Compound & Space group & Method & Remark & Result & experimental value \\
\hline
In$_2$O$_2$CN$_2$ & P2/m & HSE06 & - & theoretical least direct gap 3.82 eV & - \\
Heusler InNi$_2$Sc & - & r2SCAN & - & volume 15.1 Å³/atom & - \\
HgLa$_2$Sb$_4$ & P$\bar{4}$m2 & r2SCAN & - & magnetic moment 0.00 μB/atom & - \\
MgPbP$_2$Se$_6$ & R3 & r²SCAN+rVV10 & - & density 4.89 g/cm³; energy above competing phases 34 meV/atom; cohesive energy 3.36 eV/atom & - \\
PtUGe & P6$_3$/mmc & r2SCAN & - & magnetic moment 0.00 μB/atom & - \\
AlFe$_3$Li$_4$O$_8$ & R$\bar{3}$m & r²SCAN+U & - & largest atomic moment 3.99 μB; magnetisation 0.00 T; lead of parallel spins over the best other order -3 meV per magnetic atom & - \\
Sn$_2$AcBr$_7$ & P2$_1$ & r²SCAN+rVV10 & - & formation energy -1.45 eV/atom & - \\
NiAs-type TiSb & P6$_3$/mmc & anisotropic Eliashberg theory in PBEsol & - & superconducting temperature by anisotropic Eliashberg theory 0.1 K & - \\
gamma-FeLiO$_2$ & - & HSE06 & - & formation energy -1.93 eV/atom & FeLiO2 (alloy, Fm-3m): formation enthalpy -750.7 kJ/mol (solution calorimetry) \\
ZrCl2 & R-3 & r²SCAN+D4 & - & volume 23.9 Å³/atom & ZrCl2 (R3m): volume 21.33 Å³/atom (diffraction) \\
Zn$_3$Hf & Pm$\bar{3}$m & r2SCAN & - & volume 16.0 Å³/atom & - \\
Sc$_2$TlF$_7$ & I4/mmm & r2SCAN & - & density 5.22 g/cm³; energy above competing phases 108 meV/atom; cohesive energy 5.32 eV/atom & - \\
Ni$_2$Mg$_5$O$_8$ & Immm & r2SCAN & - & density 4.24 g/cm³; cohesive energy 5.07 eV/atom & - \\
GdO$_2$H$_2$Cl & P4mm & r²SCAN+rVV10 & - & density 4.33 g/cm³; energy above competing phases 239 meV/atom; cohesive energy 4.75 eV/atom & - \\
MgLu$_2$BaO$_5$ & Immm & HSE06 & - & formation energy -3.21 eV/atom & - \\
ZrTi2O2 & Cmmm & r2SCAN & metallic, and in good metals electrons carry most of the heat & Debye mean of the sound speeds 4.99 km/s; highest sound speed in any direction 8.23 km/s; lowest sound speed in any direction 4.25 km/s; acoustic impedance of a polycrystal 46.1 MRayl; least lattice thermal conductivity at 300 K by Cahill's model 1.35 W/(m K) & - \\